AgBiTeCl2 (No. 63) was studied in DFT (LDA), where its electron band mass equals 0.26 m_e.

Fe3Co2Ni (No. 65) (-0.75% biaxial strain in the (010) plane) was studied in MACE-MPA-0 (machine-learned potential), where its elastic strain energy equals 1.612 meV per atom and its average in-plane stress (tensile positive) equals -2.984 GPa.

In2AsF (No. 129) was studied in SevenNet-l3i5 (machine-learned potential), where its volume per atom equals 23.8 A^3/atom.

Within DFT-PBE, a two-dimensional structure of PtSe2 (platinum diselenide) (+2.4% uniaxial strain in its plane, at right angles to a shortest lattice vector, other dimensions held) is found to have a conduction band minimum below the vacuum level of 4.45 eV.

ζ-dimanganese nitride (No. 60) (-1.2% uniaxial strain along [001]) was studied in DFT-PBEsol, where its magnetic moment per atom equals 1.32 Bohr magnetons per atom.

As measured, ScAlO3 (Pnma) has a transverse speed of sound of 4.86 km/s (polycrystal, bulk density 4.15 g/cm3). As measured, ScAlO3 (perovskite, Pnma) has a longitudinal speed of sound of 10.08 km/s (isotropic aggregate value). ScAlO3 (scandium aluminate) (No. 155) was studied in DFT-PBE, where its C33 equals 310.4 GPa, its C44 equals 94.41 GPa, its Poisson's ratio (Hill) equals 0.284, its aggregate compressional wave velocity VP equals 9.269 km/s, its aggregate shear-wave velocity VS equals 5.094 km/s and its θD from elastic constants equals 776.8 K.

HgZnSSe (No. 160) (+3% biaxial strain in the (0001) plane) was studied in r²SCAN0, where its computed band-gap energy equals 1.57 eV.

NbTi3O8 (No. 10) (+1% biaxial strain in the (010) plane, other dimensions held) was studied in DFT-PBEsol (remark: doubtful), where its electronic DOS in a window of about ±0.4 eV centered on the Fermi energy equals 0.326 states/eV per atom.

Within DFT-PBEsol, AgCuAl2 (No. 99) (+3% uniaxial strain along [100]) is found to have a unit-cell parameter c of 7.434 Å, a density ρ of 6.248 g/cm3, an avg. NN distance rNN of 2.656 Å, a minimum distance from Ag to its nearest neighbors of 2.742 Å, a first-shell Ag bond distance (max.) of 2.885 Å and an average lateral strain of -1.069 %.

InGaPAs (No. 115) (-3.6% biaxial strain in the (110) plane, other dimensions held) was studied in HSE06@PBE, where its computed minimum direct energy gap equals 1.310 eV.

Within PET-MAD-S 1.6 (machine-learned potential), MgCdSn2O6 (No. 146) is found to have a lowest zone-center optical phonon frequency (negative if imaginary) of 121.3 cm^-1.

Mo4S3Se4Te (No. 6) (+0.5% uniaxial strain along [010]) was studied in PBE+D3(BJ), where its a equals 5.621 Å, its unit-cell parameter b equals 3.271 Å, its unit-cell parameter c equals 12.61 Å, its density ρ equals 6.612 g/cm3, its avg. NN distance rNN equals 2.469 Å and its minimum distance from Se to its nearest neighbors equals 2.523 Å.

InGaS2 (No. 187) was studied in DFT (r2SCAN), where its computed minimum direct energy gap equals 1.453 eV.

Within GFN1-xTB (tight binding), Mo2SSe3 (No. 164) (P-3m1 order with 20% unlike pairs) (remark: doubtful: it relaxed to a cell whose proportions differ from the given one's by over 8%) is found to have a volume per atom of 19.6 A^3/atom.

Within DFT-PBEsol, Fe5Ni (No. 12) (+1.2% uniaxial strain along [010]) is found to have a magnetic moment per atom of 2.19 Bohr magnetons per atom.

α-V2O5 (Pmmn) was studied in LAK, where its hole conductivity effective mass (directional harmonic mean) equals 2.280 m_e.

TiNiCo2Si2 (P21/c) (+3.6% shear strain between [100] and [010]) was studied in DFT-PBEsol, where its avg. NN distance rNN equals 2.291 Å, its minimum distance from Ti to its nearest neighbors equals 2.547 Å and its first-shell Ti bond distance (max.) equals 2.812 Å.

In the lab, unstrained HgTe (F-43m) shows a volume of 33.50 Å³/atom (diffraction). Within PET-OMAD-S+D3(BJ) (machine-learned potential), cinnabar mercury telluride (-2.25% uniaxial strain along [1-100]) is found to have a volume per atom of 27.2 A^3/atom.

Within PBE0@PBE, HfGeO4 (hafnium germanate) (No. 115) (at 16 GPa) is found to have a computed band-gap energy of 3.49 eV.

Experimentally, GaAs (P63mc) has a highest zone-centre phonon of 267 cm⁻¹ (nanostructure, Raman scattering at room temperature). wurtzite gallium arsenide was studied in DFT-PBE (remark: without LO-TO splitting), where its ω_max(Γ) equals 253 cm^-1.

Within DFT-PBE, MgTaOs2C4 (P4mm) is found to have a formation energy per atom of 0.49 eV atom⁻¹.

HfZrTiN3 (No. 44) was studied in DFT (LDA) (remark: doubtful: it includes the strain energy of another functional's geometry), where its formation energy per atom equals -2.36 eV atom⁻¹.

Within DFT-PBEsol, Cd2SSe (No. 160) (remark: without LO-TO splitting) is found to have an ω_max(Γ) of 264 cm^-1.

In experiments on AlN (P63mc), the bulk modulus is 205 GPa. wurtzite AlN (P63mc) was studied in DFT (LDA), where its bulk modulus B equals 203 GPa.

Within SevenNet-l3i5 (machine-learned potential), Sr2HfTiO6 (No. 99) (remark: without LO-TO splitting) is found to have an ω_max(Γ) of 753 cm^-1.

Within DFT-PBE, orthorhombic barium iodide (No. 62) (+2.25% uniaxial strain along [100]) is found to have a first-shell Ba bond distance (max.) of 3.657 Å and an average lateral strain of -0.789 %.

Within MACE-MPA-0 (machine-learned potential), RuCu (No. 166) is found to have a lowest zone-center optical phonon frequency (negative if imaginary) of 120.3 cm^-1.

When Li (Im-3m) is measured, the volume is 21.63 Å³/atom (293 K, diffraction). Li (Im-3m) was studied in TPSS, where its volume per atom equals 20.6 A^3/atom.

Ir2GaBi (No. 187) was studied in DFT (r2SCAN) (remark: doubtful: it includes the strain energy of another functional's geometry), where its formation energy per atom equals -0.05 eV atom⁻¹.

Within DFT-PBEsol, MoP (P63/mmc) (+3% biaxial strain in the (0001) plane, other dimensions held) is found to have a N(EF) of 0.449 states/eV per atom, an average vF of 5.701 10⁵ m/s, an elastic strain energy of 36.26 meV per atom and an average in-plane stress (tensile positive) of 12.70 GPa.

Mo2SSe2Te (No. 156) (-1.5% biaxial strain in the (0001) plane) was studied in PET-MAD-S 1.6+D3(BJ) (machine-learned potential), where its volume per atom equals 20.5 A^3/atom.

Al3PAsSb (No. 156) was studied in DFT-PBEsol, where its computed band-gap energy equals 0.50 eV.